First-principles data

RS-DDH predicts that Cd2ZnSSe2 (Cmc21) has a calculated largest spacing between adjacent energy levels near the Fermi level of 2.090 eV and a calculated electronic gap between occupied and empty levels of 2.090 eV. HSE06 predicts that Mn substituting for Cd (site 1 of 3) in Mg2Cd3Te5 (Cm) (1 in 9) has a calculated largest spacing between adjacent energy levels near the Fermi level of 2.121 eV, a calculated electronic gap between occupied and empty levels of 2.121 eV, a total magnetization of the cell of 5 μ_B and a maximum local spin moment of 4.494 μ_B. As measured, Cd0.6Mg0.4Te (alloy, F-43m) has a band gap of 2.35 eV (film, 5 K). HSE06 predicts that substitutional Sb on the Pb site (Sb_Pb) in Sr2PbSnO6 (#14) (on 1 of 4 sublattice sites) has a calculated largest spacing between adjacent energy levels near the Fermi level of 2.073 eV and a calculated electronic gap between occupied and empty levels of 0.000 eV. r2SCAN gives substitutional Sb on the Pb site (Sb_Pb) in Pb2Ti3O8 (#2) (on 1 of 4 sublattice sites) a calculated largest spacing between adjacent energy levels near the Fermi level of 1.885 eV and a calculated electronic gap between occupied and empty levels of 0.210 eV. r2SCAN predicts that BaPbO3 (Imma) has a calculated largest spacing between adjacent energy levels near the Fermi level of 0.291 eV and a calculated electronic gap between occupied and empty levels of 0.291 eV. HSE06 gives CdZnTe2 (P-4m2) a calculated largest spacing between adjacent energy levels near the Fermi level of 1.736 eV and a calculated electronic gap between occupied and empty levels of 1.736 eV. LC-ωPBE predicts that a neutral Li monovacancy (V_Li) (site 1 of 3) in Li5NbO5 (#15) (44-atom supercell) (remark: doubtful: the run may have ended in a false, metastable or unconverged electronic or spin state) has a calculated largest spacing between adjacent energy levels near the Fermi level of 5.403 eV, a calculated electronic gap between occupied and empty levels of 0.000 eV and a maximum local spin moment of 0.277 μ_B. HSE06 gives K2HgSiTe4 (I-42m) a calculated largest spacing between adjacent energy levels near the Fermi level of 1.576 eV and a calculated electronic gap between occupied and empty levels of 1.576 eV. B1WC gives Sr2NbN3 (#15) a calculated largest spacing between adjacent energy levels near the Fermi level of 3.429 eV and a calculated electronic gap between occupied and empty levels of 3.429 eV. PBEsol gives substitutional vanadium on the Sn site in dolomite-type BaB2SnO6 (on 1 of 4 sublattice sites) a calculated largest spacing between adjacent energy levels near the Fermi level of 2.022 eV and a calculated electronic gap between occupied and empty levels of 0.176 eV. optB88-vdW predicts that ZrBr2Cl (#38) has a calculated largest spacing between adjacent energy levels near the Fermi level of 1.198 eV and a calculated electronic gap between occupied and empty levels of 0.100 eV. PBEsol gives a neutral Cu monovacancy (V_Cu) in CuGaSiO4 (#24) (28-atom supercell) a calculated largest spacing between adjacent energy levels near the Fermi level of 0.911 eV and a calculated electronic gap between occupied and empty levels of 0.000 eV.